Calculated properties

| Crystal | Space group | Case | Theory | Remark | Result | experimental value |
|---|---|---|---|---|---|---|
| TaNbCN | Imm2 | (100)-oriented surface, 7.5 Å thick | DFT-PBEsol | - | work function φ 3.90 eV | - |
| ordered Zr0.5Ti0.5Si2 | Amm2 | (010)-oriented surface, 3.6 Å thick | DFT-PBEsol | - | work function φ 4.40 eV | - |
| cubic NiP2 | Pa-3 | - | MACE-MPA-0 (machine-learned potential) | - | volume per atom 13.6 Å³ per atom | NiP2 (C2/c): volume 14.59 Å³/atom (diffraction) |
| TiAs | P63/mmc | (11-20)-oriented surface, 5.5 Å thick | DFT-PBE | - | γ_surf 1.38 J m-2 | - |
| YAgMg | P-62m | - | AM05 | - | calculated energy band gap 0.00 eV | - |
| ferrite (Fe) | - | (001)-oriented surface, 9.9 Å thick | DFT-PBE | - | magnetic moment per atom 2.53 μB per atom | - |
| Cu2Sb-type Fe2As | - | (100)-oriented surface, 7.3 Å thick | r²SCAN+rVV10 | - | magnetic moment per atom 1.89 μB per atom | - |
| VSi2 | - | (0001)-oriented film, with a thickness of about 8 Å | DFT-PBEsol | doubtful | work function φ 4.22 eV | - |
| quartz (SiO2) | P3221 | (0001)-oriented surface, 10.9 Å thick | MACE-MPA-0 (machine-learned potential) | - | γ_surf 2.20 J m-2 | SiO2 (quartz, P3121): mean surface energy 0.78 J/m² (powder) |
| Ni2Ge | Pnma | (100) surface, 10.3 Å film | DFT-PBE | - | avg. NN distance r_NN 2.377 Å; z_max − z_min of the slab's atomic positions 9.288 Å; minimum atomic pair distance r_min 2.330 Å | - |
| V2WTi | Fm-3m | (110)-oriented surface, 6.5 Å thick | DFT-PBE | doubtful: it includes the strain energy of another functional's geometry | γ_surf 2.36 J m-2 | - |
| filled skutterudite LaFe4P12 | - | neutral iron monovacancy (VFe), 34-atom supercell, referenced to the pure elements | DFT (LDA) | doubtful: it includes the strain energy of another functional's geometry | energy of formation 4.20 eV | - |
| beta-SiC | - | (110)-oriented surface, 12.3 Å slab, dangling bonds saturated with H | HSE06@PBE | - | electron affinity 2.94 eV | - |
| HfTaSi4 | F222 | - | DFT-PBE | - | volume per atom 15.4 Å³ per atom | - |
| MnFe4B2Si | I4/mcm | - | DFT (LDA) | doubtful: it includes the strain energy of another functional's geometry | ΔH_f -0.44 eV per atom | - |
| WSSe | P-3m1 | sheet, 2 layers | LDA+SOC | - | calculated energy band gap 1.22 eV | WSSe (P3m1): optical gap 1.89 eV (film, 1 layer, 4 K, reflectance contrast and photoluminescence) |
| InGaSTe | C2 | - | DFT-PBEsol | - | ΔH_f -0.34 eV per atom | - |
| rock-salt InN | Fm-3m | (110) surface, 6.6 Å film | PBE+D3 | - | work function φ 4.22 eV | - |
| TiSi | - | (100)-oriented film, with a thickness of about 7 Å | PW91 | - | work function φ 3.64 eV | - |
| Fe2O3 | R-3c | (0001)-oriented surface, 8.8 Å thick | PBE+U | doubtful | work function φ 4.26 eV | Fe2O3 (α, R-3c): work function 5.4 eV (single crystal, (0001) face, polished and annealed) |
| ZrCuSi2 | P4/nmm | (100)-oriented surface, 7.3 Å thick | AM05 | - | average DOS within approximately ±0.2 eV of the Fermi level 0.567 states/eV per atom | - |
| Hf2CrN3 | P-3m1 | (10-10)-oriented surface, 5.5 Å thick | DFT-PBE | - | calculated energy band gap 0.00 eV | - |
| GeSSe | P3m1 | nanosheet, number of layers: 1 | PBEsol+D3 | doubtful | E_vac − E_VBM 5.98 eV | - |
| Ta2O5 | Cmmm | (010)-oriented surface, 19.7 Å thick | DFT-r2SCAN | - | electron affinity 4.59 eV | Ta2O5 (phase not stated): electron affinity 3.2 eV |
| Na5Li3HfO6 | R3 | - | DFT-PBE | - | ΔH_f -1.92 eV per atom | - |
| WC-type TaN | - | (11-20)-oriented surface, 8.8 Å thick | DFT-PBEsol | - | γ_surf 3.46 J m-2 | - |
| ZrO2 | P42/nmc | Nb substituting for Zr, 1 in 8 | DFT-PBEsol | - | unit-cell edge length a 3.581 Å; lattice constant c 5.143 Å; doped-site bond distance d_avg, averaged over the 4 nearest neighbours 1.999 Å; ΔV_atom/V_atom -0.829 % | - |
| ZrSnS4 | P-3m1 | neutral S vacancy (next to 3 Zr), 24-atom cell, from the pure elements | PBE+D3(BJ) | - | energy of formation 3.92 eV | - |
| K2Sb2HfS6 | P-3 | - | DFT-HSE06 | - | calculated largest energy gap near the Fermi level 2.693 eV; calculated occupied-unoccupied gap 2.693 eV | - |
| FeSe | - | (10-10) film, about 10 Å thick | DFT (LDA) | - | calculated energy band gap 0.00 eV | - |
| In5GaSe6 | Cm | nanosheet, number of layers: 1 | HSE06@PBE | - | calculated energy band gap 2.25 eV | - |
| In4AlGa3N8 | Pm | - | DFT-PBE | - | effective mass of electrons 0.07 m_0 | - |